First-principles data

As measured, GaP (P63mc) has a = 3.839, c = 6.34 Å (nanostructure, powder X-ray diffraction). At the DFT-PBE level, hexagonal gallium monophosphide shows a lattice constant a of 3.883 Å and a lattice constant c of 6.391 Å.